Calculated properties

We ran CHGNet 0.3.0 (machine-learned potential) on Mg2CdZnO4 (C2/m) (-2% biaxial strain in the (100) plane) and found that its E_strained − E_unstrained is 5.453 meV atom⁻¹ and its ⟨σ_∥⟩ (tension positive) is -4.312 GPa.

When cubic strontium titanate is calculated with PBE+U, the lowest zone-centre optic mode frequency (negative when imaginary) is 120.2 1/cm.

When La2MnZn4Pb (Cmcm) is calculated with DFT (PBE), the net magnetic moment μ is 0.0 μB/atom.

We ran DFT (r2SCAN) on CuAu-I-type Ga2AsSb and found that its polycrystalline shear modulus in the Voigt-Reuss-Hill approximation is 39.74 GPa, its E_Hill is 98.08 GPa, its stiffness matrix element C11 is 121.1 GPa, its stiffness matrix element C12 is 20.25 GPa and its stiffness matrix element C13 is 42.55 GPa.

We ran MACE-MPA-0 (machine-learned potential) on a sheet of WS2 (+3% uniaxial strain along a shortest lattice vector) and found that its E_strained − E_unstrained is 10.62 meV atom⁻¹ and its 2D uniaxial stress σ (positive in tension) is 3.706 N/m.

When Sr2N (strontium subnitride) (R-3m) is calculated with PBE+D3(BJ), the heat of formation is -0.6 eV/atom.

When HfZrNb2O8 (C2/m) is calculated with MACE-MPA-0 (machine-learned potential), the volume per atom is 13 Å3/atom.

When Dy3FeAlS7 (P63) is calculated with DFT (PBE), the cell length a is 9.457 angstrom and the cell length c is 6.198 angstrom.

When TaNbW2 (F-43m) (at 6 GPa) is calculated with DFT (r2SCAN), the N(E) within ~0.2 eV of E_F is 0.663 states/eV per atom and the mean magnitude of the group velocity on the Fermi surface is 7.118 10⁵ m/s.

When LaTiAl2O6 (R32) is calculated with DFT (PBE), the N(E) within ~0.2 eV of E_F is 0.300 states/eV per atom, the spin polarisation in the vicinity of the Fermi level is 100 % and the largest local magnetic moment (spin contribution) is 0.921 μB.

We ran GLLB-SC on SrFCl (P4/nmm) (on the lattice of BaFCl) and found that its CBM effective mass is 0.46 m_e.

When CuAu-ordered Ga2PAs is calculated with DFT (r2SCAN), the computed energy gap is 1.5 eV. In experiments on Ga2PAs (alloy, F-43m), the band gap is 2.0 eV (300 K).